## cubic lanthanum(III) oxide (#206), neutral oxygen monovacancy (V_O), La-rich environment, 40 atoms per supercell
LDA results
remark: doubtful: it includes the strain energy of another functional's geometry
formation energy: 0.6 eV

## In4PAs2Sb (Pmm2)
r2SCAN results
remark: doubtful: so small a gap may close between the k-points
calculated band gap: 0.0 eV

## wurtzite InN (P63mc), (10-10) surface, 12.4 Å film
HSEsol results
ionization energy: 5.8 eV

## NiPd(100) surface (#59), film 8.1 angstroms in thickness
vdW-DF-cx results
work function: 4.5 eV

## tin(100) surface (#74), film 5.8 angstroms in thickness
AM05 results
remark: doubtful: the k-mesh, or the interpolation on it, may be too coarse
density of states within about 0.2 eV of the Fermi level: 0.699 states/eV per atom

## lutetium tantalate (#7)
LDA results
lattice constant a: 5.103 Å
lattice constant b: 5.033 Å
lattice constant c: 5.454 Å
density: 10.00 g/cm³
mean distance to the nearest neighbour: 1.942 Å
β of the conventional cell: 95.42 °
measured: LuTaO4 (phase not stated): density = 9.75 g/cm³

## Cu3AgO2 (#64)
PBEsol results
remark: doubtful: it includes the strain energy of another functional's geometry
formation energy: -0.3 eV per atom

## Al2GaInN4(010) surface (#8), film 4.8 angstroms in thickness
SevenNet-0 (machine-learned potential) results
surface energy: 1.6 J/m²

## PtSiS (#198), neutral silicon monovacancy (V_Si), supercell size: 24 atoms
PBE results
mean outward shift of the defect site's first shell of neighbours: 0.017 Å
largest shift of a host atom: 0.217 Å

## ordered In0.75Ga0.25Se (#156), substitutional phosphorus on the selenium site (P_Se) (site 1 of 4), 1/16 substitution
PBE+D3(BJ) results
substitution energy: 1.7 eV

## BST50 (#6), neutral oxygen monovacancy (V_O) (site 3 of 4), 30-atom cell, chemical potentials of the pure elements
MACE-MPA-0 (machine-learned potential) results
formation energy: 5.0 eV

## B2 AgMg
PW91 results
volume: 18 Å³ per atom
measured: volume = 16.85 Å³/atom (diffraction)

## InTlTe5 (#82)
SCAN results
volume: 36 Å³ per atom

## ZnN2O6 (#205), substitutional indium on the zinc site (In_Zn), 1/4 substitution
PBEsol results
net spin moment of the cell: 1 μB
largest spin moment on one atom: 0.067 μB

## Y2C2IBr (#8)
LDA results
density of states within about 0.2 eV of the Fermi level: 0.287 states/eV per atom

## Li3AsO4 (Pmn21)
LAK results
remark: doubtful: it includes the strain energy of another functional's geometry
formation energy: -2.2 eV per atom
measured: formation enthalpy = -1702 kJ/mol (298 K, Barin's thermochemical tables)

## ordered Sn0.125Si0.375Ge0.5 (#156), neutral silicon monovacancy (V_Si) (site 1 of 3), 32-atom cell, chemical potentials of the pure elements
PBE results
remark: doubtful: it includes the strain energy of another functional's geometry
formation energy: 2.4 eV

## WC-type molybdenum phosphide(11-20) surface, film 8.1 angstroms in thickness
PBEsol results
density of states within about 0.2 eV of the Fermi level: 0.906 states/eV per atom

## MoSi2C3 (Imm2), (010) surface, 4.8 Å film
PBEsol results
density of states within about 0.2 eV of the Fermi level: 0.156 states/eV per atom

## AlGa2As2Sb (#156)
TPSS results
remark: doubtful: the gap is so narrow that the bands may be crossed or inverted
calculated smallest direct gap: 0.030 eV

## ordered PtGe0.5Si0.5(010) surface (#11), film 3.7 angstroms in thickness
SevenNet-0 (machine-learned potential) results
surface energy: 0.9 J/m²

## LuY3O6 (#146)
revPBE results
calculated widest gap near the Fermi level: 4.593 eV
calculated gap between filled and empty levels: 4.593 eV

## PbSn4Se5 (I4/mmm), (100) surface, 8.5 Å film
LDA results
surface energy: 0.4 J/m²

## Mg4S3Te (P3m1), I substituting for Te, 1 in 4
PBEsol results
remark: doubtful: the moment doesn't fit the electron count, so bands are partly filled on this k-mesh
net spin moment of the cell: 0.895 μB
largest spin moment on one atom: 0.018 μB